GGA-PBEsol gives scandium indium nitride (Sc2InN3) (C2/m, no. 12) a volume of 11.7 Å³/atom. GGA-PBE gives CuPt-ordered In0.5Ga0.5As (+0.8% biaxial strain in the (0001) plane) a volume of 27.0 Å³/atom. GGA-PBE predicts that MnPtIn intermetallic (P6_3/mmc, no. 194) has a volume of 17.5 Å³/atom. GFN1-xTB (tight binding) gives α-Ga2O3 (at 1.5 GPa) a volume of 10.3 Å³/atom. Experimentally, Ga2O3 (C2/m) at ambient pressure has a volume of 10.44 Å³/atom (273 K, diffraction). r²SCAN gives CdS (P3m1) (-1.5% biaxial strain in the (0001) plane) a volume of 25.0 Å³/atom. In the lab, unstrained CdS (F-43m) shows a volume of 24.81 Å³/atom (diffraction). PET-MAD-S 1.6 (machine-learned potential) predicts that Ga2BAs3 (P3m1, no. 156) (+1.2% biaxial strain in the (10-10) plane) has a volume of 20.0 Å³/atom. GGA-PBEsol gives ordered Ga0.75Al0.25P (Amm2, no. 38) a volume of 20.2 Å³/atom. SevenNet-0+D3(BJ) (machine-learned potential) predicts that CdInAlO4 (R3m) has a volume of 12.5 Å³/atom. GGA-PBEsol gives aluminum antimonide (AlSb) (Pmmn, no. 59) (-0.8% biaxial strain in the (100) plane) a volume of 23.0 Å³/atom. Measurements on unstrained AlSb (F-43m) find a volume of 28.86 Å³/atom (diffraction). rev-vdW-DF2 gives ScB2N3 (Amm2) a volume of 9.4 Å³/atom. GFN1-xTB (tight binding) gives AlB5As6 (Pm, no. 6) (+3% biaxial strain in the (100) plane) a volume of 15.1 Å³/atom. MACE-MPA-0 (machine-learned potential) predicts that Ni9Al3C (P4/mmm) has a volume of 11.1 Å³/atom. r²SCAN predicts that ordered W0.5Mo0.5O3 (Imma, no. 74) (+0.5% biaxial strain in the (100) plane) has a volume of 14.2 Å³/atom. GGA-PBEsol predicts that yttrium indium aluminum oxide (YIn2AlO6) (R3, no. 146) has a volume of 11.8 Å³/atom. optB88-vdW gives TiTaSe2Te2 (Pm) (remark: doubtful: it relaxed to a cell whose proportions differ from the given one's by over 8%) a volume of 26.1 Å³/atom. CHGNet 0.3.0 (machine-learned potential) predicts that lithium manganese fluoride (Li2MnF6) (P-3m1, no. 164) has a volume of 10.8 Å³/atom. In the lab, it shows a volume of 10.44 Å³/atom (diffraction).